First-principles data

| compound | space group | method | volume [Å³/atom] | measured |
|---|---|---|---|---|
| BaFeMo2O8 | C2/m, no. 12 | r²SCAN+U | 17.1 | - |
| C18H32N8O2 | P-1, no. 2 | r²SCAN+rVV10 | 8.3 | - |
| Y5RhAu2 | Pbam | r²SCAN | 25.2 | - |
| Y2Pt4GaAl3 | P-4m2, no. 115 | r²SCAN | 18.2 | - |
| Nb2O5 (niobium pentoxide) | P212121, no. 19 | r²SCAN | 14.6 | Nb2O5 (C2/c): volume = 11.91 Å³/atom (diffraction) |
| ZrCr3 | R-3m, no. 166 | r²SCAN | 16.3 | - |
| Fe2Co2Al | R-3m | r²SCAN | 11.6 | - |
| CrFe6Al5 | Cmmm, no. 65 | r²SCAN | 12.5 | - |
| GdCl2 | R3m | r²SCAN+rVV10 | 26.0 | - |
| Zr4GeC2Bi | P-6m2, no. 187 | r²SCAN | 17.7 | - |
| CuAuTe2 | I-42d, no. 122 | r²SCAN+rVV10 | 26.7 | - |
| CsPbI2Cl | P4/mmm, no. 123 | r²SCAN+rVV10 | 44.5 | - |
| Dy5Tc2O12 | C2/m | r²SCAN | 13.0 | - |
| MgV2Ir3Sb3 | Cc, no. 9 | r²SCAN | 18.9 | - |
| Cs4CaMn3F12 | Im-3m, no. 229 | r²SCAN+U | 16.8 | - |
| Ba2AcSbO6 | C2/m, no. 12 | r²SCAN | 16.8 | - |
| MgScSe2 | P-3m1, no. 164 | r²SCAN | 20.4 | - |
| SrYMg4 | F-43m, no. 216 | r²SCAN | 28.4 | - |
| Ag3BrF3 | C2/m | r²SCAN | 18.2 | - |
| Nb2CrMn5B2 | P4/mbm, no. 127 | r²SCAN | 11.8 | - |
| MgIn3Ga2 | C2/m, no. 12 | r²SCAN | 22.9 | - |
| SrHAsO4 | P2/c | r²SCAN | 12.5 | - |
| BeAl2Se4 | I-4, no. 82 | r²SCAN | 22.4 | - |
| HfTi6Sn | Amm2, no. 38 | r²SCAN | 18.5 | - |
| Ag3Au2Zn8 | R-3m, no. 166 | r²SCAN | 16.0 | - |
| MnIr5Zn2B2 | P4/mbm, no. 127 | r²SCAN | 12.7 | - |
| CoNi3 | R-3m | r²SCAN | 10.6 | - |
| La2NiPt3In2 | P3m1 | r²SCAN | 21.8 | - |
| Sc5Sn3Se | P63/mcm, no. 193 | r²SCAN | 22.4 | - |
| CsBaVF6 | Imma, no. 74 | r²SCAN+U | 19.0 | - |
| Bi3TeSe3 | P21/m | r²SCAN+rVV10 | 32.3 | - |
| Ni6GaAl2 | P-3m1, no. 164 | r²SCAN | 11.3 | - |